formula	space group	case	method	remark	result	observed
Co2NiIn	P4/mmm	-	HSE	-	cell volume per atom 13.8 A^3/atom	-
Y4CNS2	P2/m	-	r²SCAN	-	electronic density of states near the Fermi level (within about 0.2 eV) 0.212 states/eV per atom	-
Th4N2Bi2SO	C222	-	r²SCAN	-	cell volume per atom 23.5 A^3/atom	-
TmCsS2	R-3m	ε_biax = -1% in the (0001) plane	LDA (VWN)	-	magnetic moment per atom 0.50 Bohr magnetons per atom	-
MgZnGaAl2	I4mm	-	r²SCAN	-	enthalpy of formation -0.06 eV/atom	-
MnSn2Te4	C2/m	magnetic ordering: UUD	GGA-PBEsol	-	avg. NN distance rNN 2.814 Å	-
PbBaO2	P4/mmm	-	GGA-PBEsol	-	electron effective mass m* 0.16 m_0	-
Ni4V3	I4/mmm	-	r²SCAN	-	density 7.920 g/cm³; avg. NN distance rNN 2.436 Å; lattice parameter a 2.965 Å; c-axis length 18.50 Å; average V-site bond length (first coordination sphere) 2.623 Å	-
SnHf2S4Se2	P3m1	-	r²SCAN+D3(BJ)	-	electron effective mass m* 0.49 m_0	-
anti-NiAs-type NbN	-	-	optB88-vdW	-	cell volume per atom 10.9 A^3/atom	volume 10.55 Å³/atom (diffraction)
C3H12AlN	R3m	pressure: 3 GPa	MGGAC	doubtful	electron effective mass m* 1.65 m_0	-
MoSnTe4	Cmc21	on the lattice of ZrSnTe4	PBEsol+DMFT	-	maximum PM-phase persistent d-shell moment 0.966 μB; instantaneous d-shell moment (maximum over sites) 1.954 μB	-
Sn2H2Cl4	P2_1/c	-	HSE	doubtful	electron effective mass m* 1.44 m_0	-
Ni4P2O9	Pnma	-	r²SCAN+rVV10	-	magnetic moment per atom 0.53 Bohr magnetons per atom	-
orthorhombic AgCNS	-	under uniaxial strain of +1% in the [001] direction	r²SCAN	-	d_max from C to its first coordination shell 1.172 Å; avg. transverse strain εT -0.267 %	-
CoRh4Ru3	Amm2	-	LDA	doubtful: it includes the strain energy of another functional's geometry	enthalpy of formation 0.10 eV/atom	-
YAlO3	Pnma	-	r²SCAN	-	theoretical band gap Eg 6.25 eV	-
MnHgTe2	P3m1	-	GGA-PBEsol	not the ground state	enthalpy of formation -0.01 eV/atom	-
SnNiLa2	Pnma	-	HSE	doubtful: it includes the strain energy of another functional's geometry	enthalpy of formation -0.68 eV/atom	-
cubic perovskite ZrBaO3	-	ε_biax = -1% in the (110) plane	HISS	-	electron effective mass m* 0.48 m_0	-
In3BAs4	Cm	-	r²SCAN	-	avg. NN distance rNN 2.365 Å; lattice parameter a 13.55 Å; cell length b 4.070 Å; c-axis length 7.146 Å; lattice parameter β (conventional cell) 98.94 °; average nearest-neighbor distance at the 4-coordinate In site 2.623 Å	-
Ti2WCr3	P4/mmm	-	PBEsol+SOC	-	electronic density of states near the Fermi level (within about 0.2 eV) 1.207 states/eV per atom; max. atomic spin moment ms 1.409 μB; maximum absolute site-resolved orbital moment m_orb 0.013 μB	-
Ga4Ru5Mn	P4/mmm	lattice parameters set to MnCo5Ga4 values	BEEF-vdW	-	electronic density of states near the Fermi level (within about 0.2 eV) 0.656 states/eV per atom; degree of spin polarisation around EF 17.28 %; max. atomic spin moment ms 2.419 μB	-
AlFe3Ti2	P4/mmm	under uniaxial strain of +1% in the [001] direction	r²SCAN	-	electronic density of states near the Fermi level (within about 0.2 eV) 0.839 states/eV per atom; E_strained − E_unstrained 1.049 meV atom⁻¹; tension-positive uniaxial stress 3.219 GPa	-